Formula & Space group & System & Method & Remark & Result & expt. \\
\hline
(11$\bar{2}$0)-oriented Fe$_{3}$Sb$_{2}$Ti$_{2}$ surface & R3m & 10.4-Å-thick slab & MACE-MPA-0 (machine-learned potential) & - & surface energy γ 1.41 J/m² & - \\
Ag$_{2}$Se$_{3}$Sn & - & (010) slab, ~13 Å thick ({110} of the parent cubic lattice) & BEEF-vdW & - & work function φ 5.19 eV & - \\
(100)-oriented GeLaNNi surface & P4/nmm & 5.7-Å-thick slab & optB88-vdW & - & density of states within about 0.2 eV of the Fermi energy 0.482 states/eV per atom & - \\
Cu2HgGeSe2Te2 & Fmm2 & (110) surface, 8.9 Å film & DFT-LDA & doubtful & work function φ 4.63 eV & - \\
B2 CuPd & - & point defect Pb$_\text{Pd}$, substituted fraction x = 1/16 & PET-MAD-S 1.6 (machine-learned potential) & - & substitution energy 0.56 eV & - \\
Ga2AlAsSb2 & P2 & Sn substituting for Sb (site 3 of 3), 1 in 8 & mBEEF & doubtful & net spin magnetic moment per cell 0.290 μB; maximum spin magnetic moment on a single atom 0.067 μB & - \\
Nb8Au & I4/mmm & - & r²SCAN & - & a 9.738 Å; c 3.404 Å; D$_{calc}$ 9.674 g/cm^3; nearest-neighbor distance averaged over all atoms 2.834 Å; separation of the closest pair of atoms 2.807 Å & - \\
CaHf$_{2}$N$_{4}$Sc & Imma & neutral point defect V$_\text{Hf}$ (site 2 of 2), 32 atoms per supercell, pure elements as reference & r²SCAN & - & E$_{f}$ 7.00 eV & - \\
NbWCo4 & P-3m1 & Zr substituting for Nb, 1 in 6 & r²SCAN & - & a 4.678 Å; c 7.689 Å; average bond length at the dopant site (16 nearest neighbors) 2.825 Å; lattice volume change on a per-atom basis 0.711 % & - \\
AlGe$_{2}$MgY & P3m1 & point defect Li$_\text{Mg}$, doped with 25% lithium & r2SCAN+SOC & - & density of states within about 0.4 eV of the Fermi energy 0.189 states/eV per atom & - \\
MgP$_{2}$ & Pna2$_{1}$ & neutral point defect V$_\text{P}$ (site 2 of 2), supercell of 48 atoms & r²SCAN & - & maximum host-atom displacement 0.535 Å & - \\
2H-NbS2 & P63/mmc & Sr substituting for Nb, 1 in 8 & DFT-LDA & doubtful: the cells may differ in a second way, such as a distortion that only some of them made, so their differences needn't come from the stated change & density of states within about 0.4 eV of the Fermi energy 0.631 states/eV per atom & - \\
SrPd2Bi & R-3m & - & HSE & doubtful & density of states within about 0.4 eV of the Fermi energy 0.365 states/eV per atom & - \\
thortveitite (scandium pyrosilicate) & C2/m & point defect H$_\text{O}$ (site 3 of 3), substituted fraction x = 1/21 & mBEEF & - & net spin magnetic moment per cell 1 μB; maximum spin magnetic moment on a single atom 0.413 μB & - \\
Al$_{2}$Cu$_{2}$PtRhTi$_{2}$ & P$\bar{4}$m2 & point defect Ag$_\text{Pt}$, substituted fraction x = 1/4 & vdW-DF-C09 & doubtful: it includes the strain energy of another functional's geometry & substitution energy 2.19 eV & - \\
(101)-oriented Nb$_{2}$Si surface & I4/mcm & 9.8-Å-thick slab & TASK & - & density of states within about 0.2 eV of the Fermi energy 0.667 states/eV per atom & - \\
HgS (mercury(II) sulfide) & P4$_{2}$/mnm & - & HSEsol+SOC & - & calculated energy band gap 0.40 eV & HgS (P3221): band gap 2.0 eV \\
HfSeTa & P4/nmm & 2D sheet, layer count 3 & rVV10 & - & cleaving energy 0.62 J/m² & - \\
(110)-oriented TaVW$_{4}$ surface & P4/mmm & 8.9-Å-thick slab & HSE12+SOC & doubtful: it includes the strain energy of another functional's geometry & surface energy γ 3.55 J/m² & - \\
AuIn8 & I4/mmm & (100) surface, 14.7 Å film & r²SCAN & - & density of states within about 0.2 eV of the Fermi energy 0.410 states/eV per atom & - \\
(100)-oriented BaGa$_{2}$Pt$_{2}$ surface & P4/nmm & 8.9-Å-thick slab & GGA-PBEsol & - & work function φ 3.47 eV & - \\
(0001)-oriented Ta$_{2}$W$_{5}$ surface & R$\bar{3}$m & 6.4-Å-thick slab & r2SCAN+SOC & - & surface energy γ 3.83 J/m² & - \\
InLa$_{2}$ & Pnma & - & BEEF-vdW & - & calculated energy band gap 0.00 eV & - \\
(10$\bar{1}$0)-oriented CuMg$_{3}$Y$_{2}$ surface & P6$_{3}$/mmc & 5.1-Å-thick slab & r²SCAN & - & work function φ 3.28 eV & - \\